Calculated properties

Compound & Space group & System & Method & Remark & Result & experimental value \\
\hline
SnGe3 & R3m & -1.5% uniaxial strain along [11-20] & PBEsol & - & density of states N(E) averaged over approximately E$_F$ ± 0.2 eV 0.065 states/eV per atom; strain energy 1.625 meV/atom; uniaxial stress (+ tensile, − compressive) -1.343 GPa & - \\
MoTiN$_2$ & P$\bar{6}$m2, #187 & (0001) plane strained biaxially by +1.6%, remaining dimensions unchanged & PBEsol & - & density of states N(E) averaged over approximately E$_F$ ± 0.2 eV 0.367 states/eV per atom; average Fermi velocity 1.993 10⁵ m/s; strain energy 11.96 meV/atom; mean biaxial stress (tension positive) 12.17 GPa & - \\
RuNbO4 & Cmmm & - & PBEsol & - & density of states N(E) averaged over approximately E$_F$ ± 0.2 eV 0.685 states/eV per atom; degree of spin polarisation around E$_F$ -12.72 %; maximum spin magnetic moment on a single atom 0.123 μB & - \\
tantalum(IV) selenide & - & two-dimensional (2D) nanosheet & rev-vdW-DF2 & - & density of states N(E) averaged over approximately E$_F$ ± 0.2 eV 0.813 states/eV per atom; in-plane ⟨Y$_{2D}$⟩ 90.40 N/m & - \\
β-brass (ZnCu) & Pm$\bar{3}$m, #221 & - & optB86b-vdW & - & density of states N(E) averaged over approximately E$_F$ ± 0.2 eV 0.248 states/eV per atom & - \\
ZrNbSr$_2$O$_6$ & P4/mmm, #123 & - & LAK & - & density of states N(E) averaged over approximately E$_F$ ± 0.2 eV 0.228 states/eV per atom & - \\
ScHgF$_4$ & R$\bar{3}$m, #166 & - & SCAN & - & density of states N(E) averaged over approximately E$_F$ ± 0.2 eV 0.148 states/eV per atom & - \\
FeMnV$_2$ & P4/mmm, #123 & - & LAK & doubtful & density of states N(E) averaged over approximately E$_F$ ± 0.2 eV 0.490 states/eV per atom; average Fermi velocity 3.961 10⁵ m/s; degree of spin polarisation around E$_F$ 54.03 %; maximum spin magnetic moment on a single atom 2.567 μB & - \\
CaCu5-type lanthanum pentanickel & - & biaxial ε$_∥$ = +1%, (0001) plane & LDA & - & density of states N(E) averaged over approximately E$_F$ ± 0.2 eV 1.039 states/eV per atom; degree of spin polarisation around E$_F$ -20.50 %; maximum spin magnetic moment on a single atom 0.267 μB; strain energy 2.531 meV/atom; mean biaxial stress (tension positive) 2.713 GPa & - \\
copper(II) sulphide & P4$_2$/mmc, #131 & +1.5% axial strain in the [110] direction & PW91 & - & density of states N(E) averaged over approximately E$_F$ ± 0.2 eV 0.390 states/eV per atom; average Fermi velocity 6.229 10⁵ m/s & - \\
Nb$_3$Ru$_2$N$_5$ & R$\bar{3}$m, #166 & at 3 GPa & LDA & - & density of states N(E) averaged over approximately E$_F$ ± 0.2 eV 0.346 states/eV per atom & - \\
Pb$_3$Si & P$\bar{4}$m2, #115 & - & LDA & - & density of states N(E) averaged over approximately E$_F$ ± 0.2 eV 0.231 states/eV per atom; average Fermi velocity 6.619 10⁵ m/s & - \\
Co$_4$MoNb & F$\bar{4}$3m, #216 & uniaxial ε_[111] = +3%, ε$_⊥$ = 0 & PW91 & - & density of states N(E) averaged over approximately E$_F$ ± 0.2 eV 1.789 states/eV per atom & - \\
ordered Ta$_{0.5}$Nb$_{0.5}$As$_{0.5}$P$_{0.5}$ & Imm2, #44 & biaxial ε$_∥$ = -1.2%, (010) plane & r2SCAN & - & density of states N(E) averaged over approximately E$_F$ ± 0.2 eV 0.150 states/eV per atom; average Fermi velocity 3.534 10⁵ m/s; strain energy 4.452 meV/atom; mean biaxial stress (tension positive) -3.517 GPa & - \\
MnFeGe & P63/mmc & +4.5% shear strain between [1-100] and [0001] & PBEsol & - & density of states N(E) averaged over approximately E$_F$ ± 0.2 eV 0.768 states/eV per atom; degree of spin polarisation around E$_F$ 1.30 %; maximum spin magnetic moment on a single atom 2.199 μB; strain energy 2.884 meV/atom; τ 1.707 GPa & - \\
NbTiN$_2$ & P4/mmm, #123 & biaxial ε$_∥$ = -0.75%, (001) plane & PBE & - & density of states N(E) averaged over approximately E$_F$ ± 0.2 eV 0.471 states/eV per atom; average Fermi velocity 7.684 10⁵ m/s; strain energy 2.755 meV/atom; mean biaxial stress (tension positive) -5.106 GPa & - \\
CuSbF4 & Cmmm & at 3 GPa & PBEsol & doubtful & density of states N(E) averaged over approximately E$_F$ ± 0.2 eV 0.467 states/eV per atom & - \\
GaPtAg$_2$ & F$\bar{4}$3m, #216 & - & WC & - & density of states N(E) averaged over approximately E$_F$ ± 0.2 eV 0.343 states/eV per atom; average Fermi velocity 10.11 10⁵ m/s & - \\
AuPdLi$_2$ & Fm$\bar{3}$m, #225 & - & r2SCAN & - & density of states N(E) averaged over approximately E$_F$ ± 0.2 eV 0.224 states/eV per atom; average Fermi velocity 10.61 10⁵ m/s & - \\
ordered Ta$_{0.5}$Nb$_{0.5}$C & R$\bar{3}$m, #166 & biaxial ε$_∥$ = +1.2%, (0001) plane & PBEsol & - & density of states N(E) averaged over approximately E$_F$ ± 0.2 eV 0.338 states/eV per atom; average Fermi velocity 7.394 10⁵ m/s; strain energy 5.849 meV/atom; mean biaxial stress (tension positive) 7.182 GPa & - \\
NbSnLaKO$_6$ & F$\bar{4}$3m, #216 & at 2.5 GPa & PBEsol & - & density of states N(E) averaged over approximately E$_F$ ± 0.2 eV 0.639 states/eV per atom & - \\
barium manganese arsenide & I4/mmm, #139 & - & SCAN & not the ground state & density of states N(E) averaged over approximately E$_F$ ± 0.2 eV 0.506 states/eV per atom; degree of spin polarisation around E$_F$ -32.44 %; maximum spin magnetic moment on a single atom 2.455 μB & BaMn2As2 (tetragonal ThCr2Si2-type, I4/mmm): ordered moment 3.88 μB (for Mn, 10 K, neutron powder diffraction) \\
Au$_3$K$_2$ & Immm, #71 & biaxial ε$_∥$ = +2.4%, (001) plane & PBEsol & - & density of states N(E) averaged over approximately E$_F$ ± 0.2 eV 0.208 states/eV per atom; mean biaxial stress (tension positive) 2.978 GPa & - \\
KNi2PBr & I4mm & at 1 GPa & PBE & - & density of states N(E) averaged over approximately E$_F$ ± 0.2 eV 0.701 states/eV per atom & - \\